Calculated properties

## magnesium chromite (MgCr₂O₄) [Cmc2₁], uniaxial strain ∥ [001]: -1%
PBE results
electron effective mass: 2.02 mₑ

## Ag₃In [I4/mmm], pressure: 6 GPa
PBE results
density of states N(E) averaged over approximately E_F ± 0.2 eV: 0.278 states/eV per atom
mean Fermi speed: 12.90 10⁵ m/s

## SrSe2 [I4/mmm]
LDA results
lowest zone-center optical phonon frequency (negative if imaginary): 27.56 cm-1

## half-Heusler LaPtBi [F-43m]
PBEsol results
remark: without LO-TO splitting
highest optical phonon frequency at Γ: 135 cm-1

## Mg2ZrTiO6 [Fm-3m]
r2SCAN results
remark: doubtful: it includes the strain energy of another functional's geometry
E_form: -2.8 eV per atom

## MgZnTe₂ [P3m1], under biaxial strain of +2% in the (0001) plane
LDA results
cell volume per atom: 31 Å³ per atom

## Mo₂Co [Fm-3m]
EAM (force field) results
remark: doubtful: the cell is unstable against strain in DFT
longitudinal wave velocity of the polycrystalline aggregate: 5.088 km s⁻¹
transverse sound velocity v_t of the polycrystalline aggregate: 2.149 km s⁻¹
Debye temperature from elastic wave velocities: 280.7 K

## SrAg₄CdO₄ [C2]
PBE results
cell volume per atom: 19 Å³ per atom

## Ni₂AuIn₃ [Cccm], pressure: 7.5 GPa
PBE results
density of states N(E) averaged over approximately E_F ± 0.4 eV: 0.418 states/eV per atom

## Hg2Zn2SeTe3 [R3m]
Stillinger-Weber (force field) results
VRH shear modulus G: 17.88 GPa
Hill Young's modulus E_H: 47.83 GPa
stiffness matrix element C11: 76.46 GPa
stiffness matrix element C12: 37.70 GPa
stiffness matrix element C13: 34.39 GPa
stiffness matrix element C33: 75.29 GPa

## 2H-SiC [P63mc], +1.2% biaxial strain in the (10-10) plane
MEAM (force field) results
cell volume per atom: 11 Å³ per atom
experimental value: unstrained SiC (P63mc): volume = 10.34 Å³/atom (diffraction)

## In₂PSb [R3m], uniaxial strain ∥ [0001]: +0.75%
vdW-DF-cx results
density of states N(E) averaged over approximately E_F ± 0.2 eV: 0.050 states/eV per atom
energy relative to the unstrained structure: 0.425 meV per atom
axial stress under uniaxial loading (tensile positive): 0.584 GPa

## ZrSSe, sheet, biaxial in-plane strain ε = +3%
LDA results
lowest zone-center optical phonon frequency (negative if imaginary): 114.3 cm-1

## LiNiGa₂ [Fm-3m]
PBEsol results
crystallographic density D_x: 6.883 g/cc
average nearest-neighbor distance ⟨d_NN⟩: 2.523 Å
unit cell dimension a: 5.828 Å
⟨d_NN⟩ (Ni site, 8-fold coordination): 2.523 Å

## PdSn₄ [Ccce]
vdW-DF results
remark: doubtful
density of states N(E) averaged over approximately E_F ± 0.2 eV: 0.391 states/eV per atom

## Ti4GeSi7 [C2], +1.5% uniaxial strain along [001]
PET-OMAD-S (machine-learned potential) results
energy relative to the unstrained structure: 3.237 meV per atom
axial stress under uniaxial loading (tensile positive): 4.818 GPa

## Rb₆PbO₅ [I4mm]
PBE results
cell volume per atom: 22 Å³ per atom

## Pb2SnTiO6 [R3m]
WC results
E_form: -1.9 eV per atom

## AuTlI₄ [P2₁/c], under biaxial strain of +1.5% in the (001) plane
rev-vdW-DF2 results
calculated E_g^dir: 0.234 eV

## Mg₇ZnS₈ [Cmmm]
PBEsol results
lowest zone-center optical phonon frequency (negative if imaginary): 82.79 cm-1
mean electronic dielectric constant ε_∞: 5.912
directionally averaged long-wavelength refractive index: 2.432

## Cd₅SeTe₄ [R3m]
PET-OMAD-S (machine-learned potential) results
lowest zone-center optical phonon frequency (negative if imaginary): 21.07 cm-1

## Sr₂HfGeO₆ [Fm-3m]
MACE-MPA-0 (machine-learned potential) results
VRH shear modulus G: 100.0 GPa
Hill Young's modulus E_H: 249.7 GPa
stiffness matrix element C11: 297.7 GPa
stiffness matrix element C12: 99.04 GPa
stiffness matrix element C44: 100.4 GPa
isotropic Poisson ratio (VRH): 0.248

## PbO [P4/nmm], on the lattice of SnO
r2SCAN+rVV10 results
calculated electronic band gap: 0.5 eV
experimental value: unstrained PbO (tetragonal, P4/nmm): band gap = 1.9 eV (indirect)

## RuNiAl₄ [R-3m]
SevenNet-l3i5 (machine-learned potential) results
cell volume per atom: 16 Å³ per atom

## CdPbSSe [R3m]
revPBE results
electron effective mass: 0.22 mₑ

## MnVAs₂ [P-3m1]
SevenNet-0 (machine-learned potential) results
lowest zone-center optical phonon frequency (negative if imaginary): 108.9 cm-1

## CaMgAsBr [Pmm2]
HSE06 results
calculated electronic band gap: 1.8 eV

## MnRh₃B₂C₂ [P-6m2]
PW91 results
calculated electronic band gap: 0.0 eV

## WC-type NbN [P-6m2]
PET-OMat-S (machine-learned potential) results
VRH shear modulus G: 210.3 GPa
Hill Young's modulus E_H: 516.3 GPa
stiffness matrix element C11: 573.2 GPa
stiffness matrix element C12: 181.2 GPa
stiffness matrix element C13: 149.1 GPa
stiffness matrix element C33: 747.0 GPa
experimental value: NbN (hexagonal epsilon, P63/mmc): shear modulus = 201 GPa (ceramic, 300 K, ultrasonic measurements); NbN (ε, hexagonal, P63/mmc): Young's modulus = 480 GPa

## B2 HfRu [Pm-3m]
PBE results
stiffness matrix element C44: 79.65 GPa
isotropic Poisson ratio (VRH): 0.287
longitudinal wave velocity of the polycrystalline aggregate: 4.912 km s⁻¹
transverse sound velocity v_t of the polycrystalline aggregate: 2.685 km s⁻¹
Debye temperature from elastic wave velocities: 346.1 K

## GaAlP₂ [P3m1]
LDA results
VRH shear modulus G: 48.50 GPa
Hill Young's modulus E_H: 123.6 GPa
stiffness matrix element C11: 162.9 GPa
stiffness matrix element C12: 62.49 GPa
stiffness matrix element C13: 45.72 GPa

## Ag2ClBr [R-3m]
LDA results
stiffness matrix element C33: 71.78 GPa
stiffness matrix element C44: 16.89 GPa
isotropic Poisson ratio (VRH): 0.424
longitudinal wave velocity of the polycrystalline aggregate: 3.455 km s⁻¹
transverse sound velocity v_t of the polycrystalline aggregate: 1.257 km s⁻¹
Debye temperature from elastic wave velocities: 155.4 K